* KTlI2 (P-3m1): HSE theoretical direct band gap 3.508 eV
* Ge2Ga2Te5 (P-3m1, No. 164), (0001) biaxial strain, ε = -1.5%: rev-vdW-DF2 theoretical band gap 0.00 eV
* CuAu-I-type NiMn: GGA-PBE minimum optical phonon frequency ω_min at the Γ point (imaginary modes negative) 238.2 1/cm
* Li4TiCr3O8 (C2/m): PBE+U net magnetic moment μ 0.12 μB/atom
* BaSnGe3O9 (P-6c2, No. 188), (10-10) biaxial strain, ε = +3.6%: rigid-ion Morse (force field) E_strain 22.98 meV per atom, average in-plane normal stress (+ tensile, − compressive) 6.193 GPa
* ordered Sn0.125Ge0.125Si0.75 (R3m, No. 160), at 3 GPa: GFN1-xTB (tight binding) minimum optical phonon frequency ω_min at the Γ point (imaginary modes negative) 45.86 1/cm
* TiNb2N3 (P-3m1): GGA-PBE density of states within about 0.2 eV of the Fermi energy 0.425 states/eV per atom
* 27R-SiC (R3m), +3% uniaxial strain along [0001]: HSE theoretical direct band gap 4.157 eV; vs observed: unstrained SiC (cubic, F-43m): smallest direct gap = 6.0 eV (300 K)
* PtGaAl (R-3m, No. 166): LAK theoretical band gap 0.00 eV
* RbBr (rubidium bromide) (Pm-3m, No. 221), [001]–[110] shear strain: +2.25%: GW (G0W0@PBE) theoretical direct band gap 7.049 eV; vs observed: unstrained RbBr (Fm-3m): band gap = 7.7 eV (single crystal)
* MnRhNiSn (F-43m): GGA-PBEsol density of states within about 0.2 eV of the Fermi energy 0.736 states/eV per atom, ⟨v_F⟩ 4.099 10⁵ m/s, spin polarization around the Fermi energy -31.70 %, highest spin magnetic moment among all atomic sites 3.582 Bohr magnetons
* cubic LAO, +0.8% uniaxial deformation along [111]: SCAN E_strain 0.839 meV per atom, longitudinal stress in uniaxial tension (+) or compression (−) 3.120 GPa
* beta-cobalt: GGA-PBE volume per atom 11.0 A^3/atom; vs observed: volume = 11.13 Å³/atom (diffraction)
* rhombohedral BTO (R3m, No. 160), (0001) biaxial strain, ε = -3%: WC CBM effective mass 0.68 m_e; vs observed: BaTiO3 (P4mm): electron mass = 6.5 m_e (n-type)
* Nb2PtPdSi2 (Pmn21), +3% biaxial strain in the (001) plane: GGA-PBEsol a 3.897 Å, lattice constant b 6.590 Å, lattice constant c 7.206 Å, crystal density 9.753 g/cm3, average nearest-neighbour interatomic distance 2.478 Å, d_min(Nb–first shell) 2.648 Å
* Ga (gallium) (Cmce, No. 64), at 8 GPa: LDA density of states within about 0.2 eV of the Fermi energy 0.164 states/eV per atom, ⟨v_F⟩ 8.746 10⁵ m/s
* TaNb2P3 (Cm): PET-OMat-S (machine-learned potential) bulk modulus B_0 191 GPa
* Cu2GeO2 (C2/c, No. 15): GGA-PBE minimum optical phonon frequency ω_min at the Γ point (imaginary modes negative) 30.72 1/cm
* CoPtPd2Si4 (Pm, No. 6), +2% uniaxial deformation along [010]: GGA-PBEsol volume per atom 13.9 A^3/atom
* NbW3Si8 (Cmmm, No. 65), +1% uniaxial deformation along [010]: LDA density of states within about 0.4 eV of the Fermi energy 0.237 states/eV per atom
* Cs2AuMnCl6 (P-3m1, No. 164), at 4 GPa: GGA-PBEsol density of states within about 0.2 eV of the Fermi energy 0.404 states/eV per atom, spin polarization around the Fermi energy 62.30 %, highest spin magnetic moment among all atomic sites 4.134 Bohr magnetons
* ordered GeS0.5Se1.5 (C2, No. 5), +0.8% uniaxial deformation along [001]: GGA-PBE minimum optical phonon frequency ω_min at the Γ point (imaginary modes negative) 48.39 1/cm, mean electronic dielectric constant ε_∞ 6.706, directionally averaged long-wavelength refractive index 2.590
* Nb2WMoS8 (Pmm2), +3% uniaxial strain along [100]: GFN1-xTB (tight binding) (remark: doubtful: this method may have relaxed the cell to another structure than the given one) volume per atom 17.1 A^3/atom
* Pb2ZrHfO6 (P4/mmm): SevenNet-0 (machine-learned potential) formation energy -2.49 eV per atom
* LiH (lithium hydride) (Fm-3m, No. 225): PBE+D3 volume per atom 7.5 A^3/atom; vs observed: volume = 8.45 Å³/atom (diffraction)
* MgCdS2 (R3m), -1% biaxial strain in the (0001) plane: RPBE CBM effective mass 0.20 m_e
* SiP (silicon phosphide), two-dimensional crystal, -2% in-plane biaxial strain: GGA-PBEsol VBM depth below vacuum 5.61 eV
* K2NiF4-type strontium orthostannate (I4/mmm, No. 139): B3LYP theoretical direct band gap 5.272 eV; vs observed: Sr2SnO4 (Cmce): optical gap = 4.6 eV (roughly, at an unstated temperature, by optical absorption)
* In2GaAlS6 (R3, No. 146): GGA-PBE hole effective mass (harmonic mean over directions) 0.699 m_e
* Ta2TiSi6 (C222, No. 21): MACE-MPA-0 (machine-learned potential) formation energy -0.51 eV per atom
* HfZr2O6 (P-3m1, No. 164), at 8 GPa: SevenNet-l3i5 (machine-learned potential) volume per atom 10.9 A^3/atom
* TaZrC2 (P4/mmm, No. 123): GGA-PBE in-plane ρλ product 10.29 10⁻¹⁶ Ω m², ρ × λ parallel to the c axis 9.340 10⁻¹⁶ Ω m²